Q: What does r2SCAN+D3(BJ) give for tetragonal C₈H₃₂N₄O₁₆P₄ (I4̄, No. 82) (under 1 GPa)?
A: The lattice constant c is 9.940 Å, the density is 1.778 g/cm³, the mean distance to the nearest neighbour is 1.169 Å, the shortest distance from N to its first shell of neighbours is 1.033 Å, the longest distance from N to its first shell of neighbours is 1.042 Å and the change in volume is -4.986 %.
In the lab, C8H32N4O16P4 (I-4) at ambient pressure shows a = 10.746, c = 10.071 Å (diffraction structure refinement).